Rb2K2SeS [Pmn2_1, No. 31] was studied in HSE06, where its computed electronic band gap equals 3.1 eV.
AuSeO3 [P2_1/m, No. 11] was studied in PBEsol, where its electronic density of states near the Fermi level (within about 0.4 eV) equals 0.363 states/eV per atom.
Within RS-DDH, MgTa2O6 [P42/mnm] (-1.5% biaxial strain in the (001) plane) is found to have a computed electronic band gap of 5.0 eV. Experimentally, unstrained MgTa2O6 (P42/mnm) has a band gap of 4.28 eV (absorption edge in optical transmission).
Mo3Rh2Pt [P4/mmm, No. 123] (on the lattice of V3Rh2Pt) was studied in PBEsol, where its ρ_ab (phonon-limited, 300 K) equals 8.518 μΩ cm, its 300 K lattice-scattering resistivity along c equals 12.92 μΩ cm, its electron-phonon mass enhancement parameter λ equals 0.322 and its electronic mean free path at T = 300 K equals 13.14 nm.
Within RS-DDH, Rb3Ag2AuCl6 [C2/m] (on the lattice of K3Ag2AuCl6) is found to have a computed electronic band gap of 7.0 eV.
Within PBEsol, Zn7Se2Te5 [C2/m] is found to have a volume per atom of 24 Å³/atom.
Within r²SCAN, Au2SnIn [Fm-3m, No. 225] is found to have a volume per atom of 21 Å³/atom.
Within LDA, PtGeSe2Te2 [P-1] (remark: doubtful: it includes the strain energy of another functional's geometry) is found to have a formation energy referenced to the P21/m phases of PtSeTe and GeSeTe of -23.15 meV/atom.
Ba2As [Fm-3m, No. 225] was studied in r²SCAN, where its electronic density of states near the Fermi level (within about 0.2 eV) equals 0.615 states/eV per atom, its Fermi-surface average of v_F equals 4.097 10⁵ m/s, its ħω_p (directional average) equals 2.732 eV and its product of resistivity and electron mean free path, averaged over directions equals 30.88 10⁻¹⁶ Ω m².
Rb2KAu3Bi2 [R-3m, No. 166] (at 3 GPa) was studied in PBEsol, where its relative volume variation equals -10.72 %.
Within HSE06, Sn4SSe2Te [Cmmm, No. 65] is found to have an E_f of -0.3 eV atom⁻¹.
Within PET-OMAD-S (machine-learned potential), YInGaAlAs4 [Pm, No. 6] (remark: without LO-TO splitting) is found to have a highest phonon wavenumber at q = 0 (without LO–TO splitting) of 343 cm⁻¹.
Hf2NbC2 [R-3m, No. 166] was studied in WC, where its electronic density of states near the Fermi level (within about 0.2 eV) equals 0.668 states/eV per atom.
Ca2CuAuN [P4/mmm, No. 123] was studied in SevenNet-l3i5 (machine-learned potential), where its E_f equals -0.6 eV atom⁻¹.
Ba2PtCu [R3m] was studied in HSE06, where its electronic density of states near the Fermi level (within about 0.2 eV) equals 0.743 states/eV per atom and its Fermi-surface average of v_F equals 3.954 10⁵ m/s.
cubic perovskite caesium cadmium chloride was studied in r²SCAN, where its volume per atom equals 29 Å³/atom. Experiment gives CsCdCl3 (Pm-3m) a volume of 28.12 Å³/atom (diffraction).
FrLuSe2 [R-3m] was studied in PET-MAD-S 1.6 (machine-learned potential), where its minimum optical phonon frequency ω_min at the Γ point (imaginary modes negative) equals 33.35 cm⁻¹.
Ti5MoAu2 [P-4m2, No. 115] was studied in HSE06, where its computed electronic band gap equals 0.0 eV.
RbBaP [F-43m] was studied in LDA, where its computed minimum direct band gap equals 1.079 eV.
KTaO3 [Pm-3m] (started as P4mm) was studied in PET-OMat-S (machine-learned potential), where its volume per atom equals 13 Å³/atom. In experiments on it, the volume is 12.69 Å³/atom (298 K, diffraction).
Mg4TaNbN6 [Cm, No. 8] (at 5 GPa) was studied in mBJ, where its computed electronic band gap equals 2.4 eV.
Au2ZnGeS3Te [Cm, No. 8] was studied in r²SCAN, where its volume per atom equals 24 Å³/atom.
Within LDA, Rb2PdH6 [Fm-3m, No. 225] is found to have a computed minimum direct band gap of 3.184 eV.
MgHgSn2As2P2 [C2, No. 5] was studied in MACE-MPA-0 (machine-learned potential), where its Hill shear modulus equals 15.27 GPa, its Young's modulus E in the Hill approximation equals 41.90 GPa, its largest normal-mode wavenumber at the simulation cell's Brillouin-zone center equals 338.1 cm⁻¹, its formation energy referenced to the I-4 phases of MgHgSn2As4 and MgHgSn2P4 equals 6.049 meV/atom, its isotropic Poisson ratio (VRH) equals 0.372 and its longitudinal acoustic velocity (polycrystalline average) equals 3.805 km s⁻¹.